First-principles data

At the PET-MAD-S 1.6 (machine-learned potential) level, CdSnS2 (I4/mcm, no. 140) shows a volume of 31.6 Å³/atom.
At the PET-OMat-S (machine-learned potential) level, Co3NiSn2 (Amm2, no. 38) shows a volume of 14.0 Å³/atom.
According to PBEsol, SrLaFeTiO6 (F-43m, no. 216) (remark: doubtful) has a volume of 11.1 Å³/atom.
According to MACE-MPA-0 (machine-learned potential), cubic vanadium(IV) carbide has a volume of 9.0 Å³/atom. When it is measured, the volume is 9.14 Å³/atom (diffraction).